DFT results

DFT-r2SCAN run on ordered HfS₁.₅Te₀.₅ (Ima2) (remark: doubtful: it includes the strain energy of another functional's geometry) finished: formation energy from the elements = -1.59 eV/atom
PET-OMat-S (machine-learned potential) run on Ba1 Ca1 Mn2 O6 (P4/mmm), (001) biaxial strain, ε = +1% (remark: not the ground state) finished: volume = 12.1 Å^3/atom
SCAN run on Ag3 Ga3 Sn2 (Pmm2), under 2 GPa finished: calculated energy gap = 0.00 eV
DFT-PBEsol run on Au1 B1 Si1 (P6₃/mmc) finished: formation energy from the elements = 0.46 eV/atom
GW (G0W0 from PBE) run on ordered Ga₀.₅Al₀.₅As (P-4m2), (001) biaxial strain, ε = -3% finished: calculated energy gap = 1.57 eV
DFT-PBEsol run on chalcopyrite ZnSiAs₂ (I-42d), (100) biaxial strain, ε = -1% (remark: without LO-TO splitting) finished: top zone-centre optical mode = 398 cm-1
DFT-PBEsol run on As1 Nb1 (I4₁md), (110) biaxial strain, ε = +2% finished: E_strained − E_unstrained = 15.84 meV per atom, direction-averaged in-plane stress σip (positive for tension) = 7.343 GPa
DFT-PBEsol run on zinc-blende TiN finished: formation energy from the elements = -1.57 eV/atom; vs observed: TiN (Fm-3m): formation enthalpy = -338.1 kJ/mol (298 K)
DFT-PBEsol run on ReMoSe4, sheet finished: E_vac − EF = 4.34 eV
DFT-PBE run on Ca1 O6 Ta2 (P4₂/mnm) finished: a-axis length = 4.913 Å, unit-cell parameter c = 9.632 Å, volumetric mass density = 7.113 g/cc, mean nearest-neighbour distance = 2.035 Å, distance from tantalum to the closest atom in its first coordination shell = 2.003 Å, distance from Ta to its farthest first-shell neighbor = 2.021 Å
DFT-PBE run on Ga4 N3 P1 (P-43m), under 5 GPa finished: minimum optical phonon frequency ω_min at the Γ point (imaginary modes negative) = 147.8 cm-1
PBE+U run on As1 O7 V1 Zn2 (C2/m), C2/m-type order, 100% pairs of dissimilar atoms finished: volume = 12.5 Å^3/atom
rSCAN run on Ba1 Cu1 F4 (Cmc2₁), (001) biaxial strain, ε = +1.5% finished: highest spin moment of any atom = 0.778 μB
DFT-r2SCAN run on Zr2TiGeO8 (Cm), +3% biaxial strain in the (100) plane finished: a-axis length = 12.24 Å, unit cell dimension b = 3.967 Å, unit-cell parameter c = 7.060 Å, volumetric mass density = 4.379 g/cc, mean nearest-neighbour distance = 1.897 Å, distance from titanium to the closest atom in its first coordination shell = 1.814 Å
MACE-MPA-0 (machine-learned potential) run on Ag2 Ga2 S3 Se1 (Cm), P1-type order, 67% pairs of dissimilar atoms finished: volume = 23.0 Å^3/atom
BLYP run on rutile SnO₂ finished: incompressibility = 134 GPa; vs observed: bulk modulus = 200 GPa (cassiterite, isothermal)